At the AM05 level, the (001) surface of Cu1 Ta1 (space group P4/nmm, No. 129) (15.1 Å film) shows a WF of 4.5 eV. According to DFT (PBEsol), the (010) surface of K2VCl3F (space group Immm) (7.3 Å film) (remark: not the ground state) has a WF of 2.8 eV. According to SCAN+rVV10, the (0001) surface of Al2 O1 Ti6 (space group P-3m1, No. 164) (9.3 Å film) has a WF of 4.6 eV. According to r2SCAN meta-GGA, the (100) surface of Ag1 Ti3 (space group P4/nmm, No. 129) (5.7 Å film) (remark: doubtful: the cells may differ in a second way, such as a distortion that only some of them made, so their differences needn't come from the stated change) has a WF of 3.6 eV. At the PBEsol+SOC level, the (001) surface of MnGaSn (space group I4/mmm) (12.2 Å film) shows a WF of 4.7 eV. According to optPBE-vdW, the (100) surface of IrSi (space group P21/c) (4.2 Å film) has a WF of 5.3 eV. Measurements on IrSi (Pnma) find a work function of 5.08 eV (photoemission in UHV). At the r2SCAN+SOC level, the (110) surface of Pt8 Ta1 (space group I4/mmm, No. 139) (17.7 Å film) shows a WF of 5.4 eV. According to optB88-vdW, the (110) surface of Ir3 Rh5 (space group P4/mmm, No. 123) (9.5 Å film) has a WF of 5.6 eV.